Simulation summary

crystal & space group & functional & remark & result & expt. \\
\hline
tetragonal Zn2CdLi2Ge3P4S4 & P-4, #81 & DFT-HSE06 & - & calculated smallest direct gap 2.20 eV; mass density 3.64 g cm⁻³; formation energy ΔE_cp relative to the most competing phases 46 meV per atom & - \\
hexagonal barium hexagallate & P6_3mc, #186 & DFT-HSE06 & - & calculated smallest direct gap 4.11 eV; calculated band gap in the presence of spin-orbit coupling 4.08 eV & - \\
M'-YTaO4 & P2/c & PBE0 & - & calculated smallest direct gap 6.93 eV; mass density 7.54 g cm⁻³ & YTaO4 (C2/c): band gap 5.0 eV (transmittance); YTaO4 (M' monoclinic, P2/c): density 7.55 g/cm³ (lightly doped phosphor) \\
cubic Lu3SmO6 & Ia-3, #206 & DFT-HSE06 & 4f levels left out & calculated smallest direct gap 5.38 eV & - \\
rhombohedral Ga3CoNa4O8 & R-3m, #166 & DFT-HSE06 & - & calculated smallest direct gap 4.46 eV; calculated band gap in the presence of spin-orbit coupling 4.24 eV & - \\
rhombohedral CaGeTe2 & R-3m, #166 & DFT-HSE06 & - & calculated smallest direct gap 2.08 eV; calculated band gap in the presence of spin-orbit coupling 1.86 eV & - \\
orthorhombic ZnMgGeO4 & Imma, #74 & DFT-HSE06 & - & calculated smallest direct gap 4.21 eV; calculated band gap in the presence of spin-orbit coupling 4.21 eV; mass density 5.22 g cm⁻³; formation energy ΔE_cp relative to the most competing phases 21 meV per atom & - \\
rhombohedral potassium bismuth disulfide & R-3m, #166 & DFT-HSE06 & - & calculated smallest direct gap 2.46 eV; calculated band gap in the presence of spin-orbit coupling 1.55 eV & band gap 1.55 eV (powder, diffuse reflectance); KBiS2 (alloy, Fm-3m): band gap 1.23 eV (diffuse reflectance) \\
tetragonal CdMg4S5 & I4/m, #87 & DFT-HSE06 & - & calculated smallest direct gap 3.27 eV & - \\
monoclinic Zn5N4H14O14 & C2/m, #12 & DFT-HSE06 & - & calculated smallest direct gap 5.03 eV & - \\
monoclinic Li4C3 & C2/m, #12 & r2SCAN+rVV10 & - & calculated smallest direct gap 2.02 eV & - \\
KAcTe2 & Fd-3m & DFT-HSE06 & - & calculated smallest direct gap 2.41 eV; calculated band gap in the presence of spin-orbit coupling 2.12 eV & - \\